Computed values

Crystal & Space group & System & Theory & Volume per atom [Å^3/atom] & observed \\
\hline
LuCr3B4O12 & R32 & - & PBE+U & 10.0 & - \\
Na2PdF6 & Fm-3m & - & SevenNet-0+D3(BJ) (machine-learned potential) & 13.7 & - \\
β-quartz silicon(IV) oxide & - & - & BKS (force field) & 13.8 & volume = 13.23 Å³/atom (diffraction) \\
wurtzite indium monoarsenide & P6_3mc, hexagonal & - & SCAN & 28.2 & InAs (F-43m): volume = 27.79 Å³/atom (diffraction) \\
BaSr2Ru3O9 & P4/mmm & +0.5% biaxial strain in the (100) plane & DFT (PBEsol) & 12.3 & - \\
B2 nickel monoaluminide & Pm-3m, cubic & under 12 GPa pressure & EAM (force field) & 10.6 & NiAl (Pm-3m) at ambient pressure: volume = 11.96 Å³/atom (diffraction) \\
ordered WS1.5Te0.5 & P3m1, trigonal & - & PBE+D3(BJ) & 18.9 & - \\
Na2H2SbCl & Pm & - & PET-OMat-S (machine-learned potential) & 23.3 & - \\
ZrTaSnSe6 & P3m1 & +1% uniaxial strain along [11-20] & r2SCAN+D3(BJ) & 24.7 & - \\
InGa2BN4 & P3m1 & - & DFT (PBE) & 11.3 & - \\
ordered HgS0.5Te0.5 & R3m, rhombohedral & -0.75% uniaxial deformation along [11-20] & DFT-LDA & 28.8 & - \\
KNaBr3 & R-3c, rhombohedral & - & DFT (PBE) & 33.3 & - \\
Pb4S3Se & R-3m & -4.5% biaxial strain in the (0001) plane & r2SCAN meta-GGA & 26.1 & - \\
Ti2SiPb & P-6m2, hexagonal & (0001) biaxial strain, ε = -0.5% & DFT (PBE) & 20.0 & - \\
BaMn2F7 & C2/c, monoclinic & - & PBE+U & 14.4 & - \\
SnGe3O8 & C2/m & - & rigid-ion Morse (force field) & 10.0 & - \\